* rock-salt MgS, at 2.5 GPa: DFT (PBEsol) atomic volume 17.2 Å3/atom [experiment: MgS (Fm-3m) at ambient pressure: volume 17.61 Å³/atom (diffraction)]
* KMgH3 in Pm-3m, #221, under biaxial strain of +0.75% in the (001) plane: DFT (PBE) atomic volume 13.2 Å3/atom [experiment: unstrained KMgH3 (Pm-3m): volume 13.04 Å³/atom (diffraction)]
* Zn3Bi2S2Cl8 in C2/m, -1% biaxial strain in the (001) plane: PBE+D3(BJ) atomic volume 23.4 Å3/atom
* Hf5CuSn3 in P63/mcm, #193, -2.4% uniaxial strain parallel to [0001]: DFT (PBEsol) atomic volume 19.6 Å3/atom
* ZrSiO4 in P-4m2: MACE-MPA-0 (machine-learned potential) atomic volume 10.6 Å3/atom [experiment: ZrSiO4 (I41/amd): volume 10.94 Å³/atom (diffraction)]
* Zr2PbSiO8 in I-4, #82: MACE-MPA-0+D3(BJ) (machine-learned potential) atomic volume 11.3 Å3/atom
* MgZn3O4 in Pmm2, #25: PBE+U atomic volume 11.5 Å3/atom
* La2TiAlSe6 in P4/mmm: MACE-MPA-0 (machine-learned potential) atomic volume 24.1 Å3/atom
* hexagonal diamond Si: GFN1-xTB (tight binding) atomic volume 22.0 Å3/atom [experiment: Si (Fd-3m): volume 20.02 Å³/atom (298 K, diffraction)]
* SnZrSi2O8 in I-4m2, #119: DFT (PBEsol) atomic volume 10.8 Å3/atom
* In2AlP2As in P3m1, #156: r2SCAN+D4 atomic volume 24.5 Å3/atom
* InGa5P6 in P3m1, #156: DFT (PBEsol) atomic volume 20.9 Å3/atom
* Fe2PdNiB2 in Cm, #8: PET-OMat-S (machine-learned potential) atomic volume 9.8 Å3/atom
* C15 ZrZn2 in Fd-3m, at 4 GPa: r2SCAN meta-GGA atomic volume 16.0 Å3/atom [experiment: ZrZn2 (Fd-3m) at ambient pressure: volume 16.86 Å³/atom (diffraction)]
* BiS in Fm-3m, #225: DFT-LDA atomic volume 24.5 Å3/atom
* Mo3Cr3Ga2 in R32, #155: DFT (PBEsol) atomic volume 13.4 Å3/atom